| formula | symmetry | case | functional | remark | result | lab value |
|---|---|---|---|---|---|---|
| (0001) Sc2O3 surface | P-3m1 | 5.5 Å thick film | r2SCAN | - | surface energy per unit area 0.6 J m⁻² | - |
| ZrSnS2Se2 | Pm | two-dimensional structure, 1L | optB88-vdW | doubtful | workfunction 6.1 eV | - |
| (110) zincblende InP surface | F-43m | 6.2 Å thick film | HSE06@PBE | - | electron affinity 4.4 eV | electron affinity 4.4 eV ((110) face, derived from the photoelectric threshold) |
| In2HfSiO7 | Cm | - | MACE-MPA-0+D3(BJ) (machine-learned potential) | - | formation energy from the elements -2.6 eV atom⁻¹ | - |
| (001) FeCo4 surface | Immm | 6.3 Å thick film | vdW-DF-cx | doubtful: it includes the strain energy of another functional's geometry | surface energy per unit area 3.2 J m⁻² | - |
| Hf3Sb2S3 | P-62m | - | r2SCAN | doubtful: it includes the strain energy of another functional's geometry | formation energy from the elements -1.1 eV atom⁻¹ | - |
| Si4GeC3 | P-43m | - | PBEsol | - | volumetric mass density 3.640 g/cm^3; mean distance to the closest neighbouring atom 1.991 Å; unit cell dimension a 4.654 Å; average bond length from C to its 4 closest atoms 1.961 Å; average bond length from Ge to its 4 closest atoms 2.203 Å | - |
| (001) Li9Bi2Sb surface | Immm | 7.0 Å thick film | r2SCAN+D3(BJ) | - | surface energy per unit area 0.8 J m⁻² | - |
| (100) B2Te5 surface | I4/m | 16.0 Å thick film | PET-OMAD-S (machine-learned potential) | - | surface energy per unit area 0.2 J m⁻² | - |
| PtSnS | P213 | - | MACE-MPA-0+D3(BJ) (machine-learned potential) | - | V/N 19 Å³/atom | - |
| Ta2NbGe6 | C222 | - | LDA | - | average DOS within approximately ±0.4 eV of the Fermi level 0.339 states/eV per atom | - |
| Li4C2PN3 | Amm2 | - | PBEsol | - | unit cell dimension a 5.690 Å; lattice parameter b 5.631 Å; c 8.967 Å; volumetric mass density 1.442 g/cm^3; mean distance to the closest neighbouring atom 1.607 Å; mean nearest-neighbour distance of C 1.229 Å | - |
| (010) WMoGeSi3 surface | Amm2 | 9.1 Å thick film | RPBE | doubtful: it includes the strain energy of another functional's geometry | surface energy per unit area 1.9 J m⁻² | - |
| HfSiC2 | P63mc | neutral Va_Hf, 32-atom supercell, referenced to the pure elements | PBEsol | - | ΔE_f 7.7 eV | - |
| HfZrTi2Ge2Si6 | C2 | - | LAK | doubtful: it includes the strain energy of another functional's geometry | formation energy from the elements -0.3 eV atom⁻¹ | - |
| CeLaTeI2 | R3m | two-dimensional structure, 1L | PBE+D3(BJ) | - | mean distance to the closest neighbouring atom 3.168 Å; thickness between the outermost atoms 7.713 Å; unit cell dimension a 4.391 Å | - |
| (010) SnGeTe2 surface | Cm | 8.6 Å thick film | HSE06@PBE | - | electron affinity 3.8 eV | - |
| ScGaN2 | R-3m | (10-10) surface, 5.4 Å film | LDA | - | ionization potential (IP) 3.9 eV | - |
| Sn3Se5S | R3 | two-dimensional structure, N = 2 layers | PBE+D3(BJ) | - | calculated bandgap energy 0.8 eV | bulk Sn3Se5S (alloy, P-3m1): optical gap 1.41 eV (300 K, piezoreflectance) |
| Ag3AuCd4Sb4 | P-43m | - | PBE | doubtful | average DOS within approximately ±0.4 eV of the Fermi level 0.347 states/eV per atom | - |
| ZrMo2O8 | P-3m1 | two-dimensional structure, N = 2 layers | PBE+D3(BJ) | - | ionization potential (IP) 8.8 eV | - |
| (010) Ti2CSi surface | Pmc21 | 14.1 Å thick film | PBEsol | - | average DOS within approximately ±0.2 eV of the Fermi level 0.511 states/eV per atom | - |
| ZrGeO4 | P4/nbm | Bi_Ge, 1 of 4 replaced | r2SCAN | - | unit cell dimension a 5.174 Å; c 4.893 Å; ⟨d_NN⟩ (dopant site, 4-fold coordination) 2.094 Å; ΔV/V (per-atom volumes) 5.625 % | - |
| zeta′-Au5Sn | - | - | PBE+D3(BJ) | - | average DOS within approximately ±0.4 eV of the Fermi level 0.271 states/eV per atom | - |
| CoRhAl4 | R-3m | - | PBE | - | average DOS within approximately ±0.2 eV of the Fermi level 0.504 states/eV per atom | - |
| NaLiTa2O6 | R3 | - | SCAN | - | hole effective mass (harmonic mean over directions) 2.353 m_e | - |
| (001) HfTi4N5 surface | I4/m | 8.7 Å thick film | PBEsol | doubtful: it includes the strain energy of another functional's geometry | surface energy per unit area 1.7 J m⁻² | - |
| (110) V5S4 surface | I4/m | 12.5 Å thick film | PET-OMat-S (machine-learned potential) | - | surface energy per unit area 0.7 J m⁻² | - |
| Mg2Ge3O8 | C2/m | (100) surface, 4.9 Å film | r2SCAN | - | ionization potential (IP) 5.4 eV | - |
| (010) ZrPtGe2 surface | Pmn21 | 6.2 Å thick film | PBEsol | - | workfunction 4.0 eV | - |
| (010) Au2O3 surface | Fdd2 | 9.7 Å thick film | PBE | - | ionization potential (IP) 6.5 eV | - |
| GeSb2Se2Te2 | R3m | sheet, 2 layers | HSE03 | doubtful: the step to a band edge, which was taken from another method's bands, may not hold here | calculated bandgap energy 0.2 eV | - |